Simulation summary

The (100) surface of ErFe2B2 in I4/mmm (3.6 Å film) was studied in GGA-PBEsol (remark: doubtful), where its electronic density of states near the Fermi level (within about 0.2 eV) equals 1.930 states/eV per atom.
Within HSE, a (100)-oriented Ag₂Zn₃Ga₂ surface in C2/m (13.0 Å thin film) (remark: doubtful) is found to have an electronic density of states near the Fermi level (within about 0.2 eV) of 0.295 states/eV per atom.
a (101̄1)-oriented Co₂CuSn₄ surface in R3̄m (3.5 Å thin film) was studied in HSE (remark: doubtful), where its electronic density of states near the Fermi level (within about 0.2 eV) equals 0.577 states/eV per atom.
a (110)-oriented Hf₅Zn surface in P4/mmm (8.9 Å thin film) was studied in HSE03, where its electronic density of states near the Fermi level (within about 0.2 eV) equals 1.069 states/eV per atom.
Within GGA-PBEsol, a (100)-oriented CuInSn surface in P4/nmm (4.5 Å thin film) (remark: doubtful) is found to have an electronic density of states near the Fermi level (within about 0.2 eV) of 0.378 states/eV per atom.
Within GGA-PBEsol, a (100)-oriented Sc₃CAs surface in Cmcm (5.3 Å thin film) is found to have an electronic density of states near the Fermi level (within about 0.2 eV) of 0.892 states/eV per atom.
Sr₂Ca₆Ir in Fm3̄m was studied in GGA-PBEsol (remark: doubtful), where its electronic density of states near the Fermi level (within about 0.2 eV) equals 0.711 states/eV per atom.
MgYPt₂ in Fm3̄m was studied in HSE, where its electronic density of states near the Fermi level (within about 0.2 eV) equals 0.408 states/eV per atom and its mean Fermi velocity ⟨v_F⟩ equals 8.971 10⁵ m/s.
A (001) film of Mn₄Al₃ (film thickness ~10 Å, {100}-oriented with respect to the parent cubic axes) was studied in HSE, where its electronic density of states near the Fermi level (within about 0.2 eV) equals 0.623 states/eV per atom.
Within SOGGA, a (100)-oriented Nb₄Pt surface in C2/m (19.9 Å thin film) is found to have an electronic density of states near the Fermi level (within about 0.2 eV) of 0.987 states/eV per atom.
The (100) surface of MgNb2Ir2 in P4/mbm (15.3 Å film) was studied in r2SCAN+SOC, where its electronic density of states near the Fermi level (within about 0.2 eV) equals 0.824 states/eV per atom.
Within optB88-vdW, a (010)-oriented La₂RhSn₄ surface in Amm2 (6.9 Å thin film) (remark: doubtful: the cell's symmetry or starting geometry may have kept it from a lower structure) is found to have an electronic density of states near the Fermi level (within about 0.2 eV) of 0.903 states/eV per atom.
The (100) surface of Ta8Sn in I4/mmm (19.6 Å film) was studied in GGA-PBEsol, where its electronic density of states near the Fermi level (within about 0.2 eV) equals 1.030 states/eV per atom.
Within r²SCAN, a (001)-oriented BaSrGe₃ surface in Cmcm (8.4 Å thin film) is found to have an electronic density of states near the Fermi level (within about 0.2 eV) of 0.381 states/eV per atom.
Within DFT-LDA, Y3Ag2Al in P4/mmm is found to have an electronic density of states near the Fermi level (within about 0.2 eV) of 0.717 states/eV per atom.
Within DFT-LDA, ZrTiS₂Se₂ in P2/m is found to have an electronic density of states near the Fermi level (within about 0.2 eV) of 0.148 states/eV per atom.
Within AM05, Sc₂CuGa₂ in C2/m is found to have an electronic density of states near the Fermi level (within about 0.2 eV) of 0.657 states/eV per atom.
Within r²SCAN, a (101)-oriented Rb₂TcCl₂Br₄ surface in I4/mmm (5.8 Å thin film) is found to have an electronic density of states near the Fermi level (within about 0.2 eV) of 1.561 states/eV per atom.
Experiment gives Fe3Ge (Pm-3m) an ordered moment of 2.2 μB (for Fe, magnetization and Mossbauer spectroscopy). L12 Fe₃Ge was studied in r2SCAN+rVV10, where its electronic density of states near the Fermi level (within about 0.2 eV) equals 0.458 states/eV per atom, its mean Fermi velocity ⟨v_F⟩ equals 4.875 10⁵ m/s, its spin polarization ratio near the Fermi energy equals 4.49 % and its largest local magnetic moment (spin contribution) equals 2.617 μ_B.
Within HSE06+D3(BJ), a sheet of TaPtSe5 in Cmcm (2 layers) is found to have an electronic density of states near the Fermi level (within about 0.2 eV) of 0.150 states/eV per atom.
Within DFT-LDA, ordered Ta₀.₅Nb₀.₅Mo in Cmm2 is found to have an electronic density of states near the Fermi level (within about 0.2 eV) of 0.686 states/eV per atom and a mean Fermi velocity ⟨v_F⟩ of 5.923 10⁵ m/s.
A (100) film of Pt4Ni4Ga (about 8 Å thick (on the ordered crystal's own axes), with Au for the outermost Ni) was studied in MS1, where its electronic density of states near the Fermi level (within about 0.2 eV) equals 0.782 states/eV per atom.
A (0001) film of Sc₄Co₂Au (thickness t ≈ 14 Å (ordered-cell indices), Zr substitution at the outermost Sc sites) was studied in r²SCAN, where its electronic density of states near the Fermi level (within about 0.2 eV) equals 0.544 states/eV per atom.
a (101̄1)-oriented MnSn surface in P6/mmm (4.2 Å thin film) was studied in GGA-PBEsol (remark: doubtful), where its electronic density of states near the Fermi level (within about 0.2 eV) equals 0.978 states/eV per atom and its spin polarization ratio near the Fermi energy equals -43.85 %.
Within rev-vdW-DF2, Ti2TaMo6 in C2/m is found to have an electronic density of states near the Fermi level (within about 0.2 eV) of 0.859 states/eV per atom.
a (101)-oriented Y₄ScCu₅ surface in P4/mmm (13.3 Å thin film) was studied in r2SCAN+SOC, where its electronic density of states near the Fermi level (within about 0.2 eV) equals 0.665 states/eV per atom.
Within GAM, a (112̄0)-oriented V₄AuCuC₂ surface in P6̄m2 (7.2 Å thin film) is found to have an electronic density of states near the Fermi level (within about 0.2 eV) of 0.949 states/eV per atom.
Within r²SCAN, the (10-10) surface of SrIrRh2Ga4 in R-3m (4.8 Å film) is found to have an electronic density of states near the Fermi level (within about 0.2 eV) of 0.553 states/eV per atom.
a (101̄0)-oriented BaGa₅ surface in P6/mmm (7.9 Å thin film) was studied in r²SCAN (remark: doubtful), where its electronic density of states near the Fermi level (within about 0.2 eV) equals 0.275 states/eV per atom.
The (10-10) surface of Ti6Pb2O in P-3m1 (5.1 Å film) was studied in GGA-PBEsol, where its electronic density of states near the Fermi level (within about 0.2 eV) equals 1.290 states/eV per atom.
Within r²SCAN, a (110)-oriented TiTa₂Ru₄Al surface in P4/mmm (6.6 Å thin film) is found to have an electronic density of states near the Fermi level (within about 0.2 eV) of 0.659 states/eV per atom.
Within r²SCAN, a (100)-oriented VPdAu surface in I4mm (11.0 Å thin film) is found to have an electronic density of states near the Fermi level (within about 0.2 eV) of 0.898 states/eV per atom.